formula	space group	system	theory	remark	result	experiment
LiF	-	at a pressure of 6 GPa	HSE06@PBE	-	calculated bandgap energy 12.09 eV	LiF (Fm-3m) at ambient pressure: band gap = 13.6 eV (direct)
trigonal Al5BN6	P31m	-	PET-OMAD-S (machine-learned potential)	-	volume 9.6 A^3/atom	-
L12 Al3Sc	Pm-3m	-	GGA-PBE	-	formation energy -0.46 eV atom⁻¹	formation enthalpy = -174 kJ/mol (L12 ordered cubic, 300 K)
orthorhombic PtIrW2	Pmm2	-	r²SCAN	without LO-TO splitting	highest optical phonon frequency at Γ 190 cm^-1	-
BaMg2BiAs	C2/m	-	GGA-PBEsol	-	mean interatomic distance between bismuth and its 4 nearest neighbouring atoms 2.920 Å; mean interatomic distance between arsenic and its 4 nearest neighbouring atoms 2.744 Å	-
cubic Li2O	Fm-3m	+2% (001) biaxial strain	rigid-ion Morse (force field)	-	ΔE vs. the undeformed cell 3.381 meV/atom; direction-averaged in-plane stress σip (positive for tension) 3.257 GPa	-
trigonal AlCuTi	P3m1	-	GGA-PBEsol	-	volume 14.4 A^3/atom	-
rutile SnO2	P42/mnm	+1.5% biaxial strain in the (001) plane, other dimensions held	GGA-PBEsol	-	direction-averaged hole mass mh (harmonic mean) 1.462 m₀; ΔE vs. the undeformed cell 5.972 meV/atom; direction-averaged in-plane stress σip (positive for tension) 5.275 GPa	-
orthorhombic Zn2CaSr3N4	Amm2	-	optB88-vdW	-	CBM effective mass 0.36 m₀	-
delta-WC	-	at a pressure of 2.5 GPa	r²SCAN	without LO-TO splitting	highest optical phonon frequency at Γ 625 cm^-1	-
ZnO	-	+1.5% strain applied along the [0001] axis	vdW-DF-cx	-	calculated minimum direct energy gap 0.715 eV	unstrained ZnO (P63mc): band gap = 3.37 eV (300 K)
Al	Fm-3m	at 6 GPa	MEAM (force field)	-	volume 15.5 A^3/atom	Al (Fm-3m) at ambient pressure: volume = 16.60 Å³/atom (diffraction)
trigonal ZnSiN2	P3m1	+2% equibiaxial strain in (0001), other strain components zero	GGA-PBEsol	-	CBM effective mass 0.21 m₀	-
tetragonal IrCdSi3	I4mm	-	PET-MAD-S 1.6 (machine-learned potential)	-	elastic stiffness c44 39.42 GPa; νH 0.366; longitudinal wave speed cL in a polycrystal 4.645 km/s; polycrystalline transverse sound velocity 2.137 km/s; ΘD (elastic) 283.4 K	-
B2 PdBe	-	-	DFT-LDA	doubtful	average Fermi velocity 6.075 10⁵ m/s	-
RuCuNb2	P4/mmm	-	r²SCAN	-	K0 205 GPa	-
SrCd2Si2	P-3m1	-	GGA-PBE	-	volume 25.7 A^3/atom	-
cubic LiNa7O4	P-43m	-	GGA-PBE	-	formation energy -1.26 eV atom⁻¹	-
double perovskite BiNaCs2Cl6	-	-	GGA-PBEsol	-	calculated minimum direct energy gap 3.840 eV	-
Pb2CdTe3	P-3m1	-	r²SCAN	doubtful: it includes the strain energy of another functional's geometry	formation energy -0.46 eV atom⁻¹	-
perovskite CdCsF3	-	-	rSCAN	-	volume 17.8 A^3/atom	-
tetragonal SnPb2S2Se	I4/mmm	+0.75% (001) biaxial strain	GGA-PBEsol	-	volume 26.2 A^3/atom	-
α-quartz SiO2	-	+2% (0001) biaxial strain	PBE+D3(BJ)	-	calculated bandgap energy 5.74 eV	unstrained SiO2 (quartz, P3121): band gap = 9.0 eV (approximate)
CdTe	-	-	PBE+D4	-	volume 34.6 A^3/atom	volume = 34.01 Å³/atom (diffraction)
tetragonal YPO4	-	-	GGA-PBEsol	-	K0 147 GPa	bulk modulus = 132 GPa (zircon, ultrasound)
tetragonal B2PSb	P-4m2	at a pressure of 6 GPa	GW (G₀W₀@PBEsol)	-	calculated bandgap energy 1.05 eV	-
fluorite-type LaH2	Fm-3m	at 5 GPa	r²SCAN	-	volume 14.1 A^3/atom	LaH2 (Fm-3m) at ambient pressure: volume = 15.09 Å³/atom (diffraction)
antiperovskite Na3OI	-	-	PBEsol+D3(BJ)	-	formation energy -1.48 eV atom⁻¹	-
antiperovskite InTi3C	-	-	GGA-PBEsol	-	crystal density 6.065 g/cm^3; average nearest-neighbor distance 2.273 Å; lattice parameter a 4.199 Å; ⟨d⟩ from the In site to its 12 NNs 2.969 Å	a = 4.199 Å (perovskite)
γ-TiAl	P4/mmm	+1.5% biaxial strain in the (001) plane	PET-OMAD-S (machine-learned potential)	-	volume 16.0 A^3/atom	-
TiTaAl2	I4/mmm	-	GGA-PBEsol	without LO-TO splitting	highest optical phonon frequency at Γ 321 cm^-1	-
tetragonal Al2OsNi	P4/mmm	-	DFT-LDA	-	volume 12.4 A^3/atom	-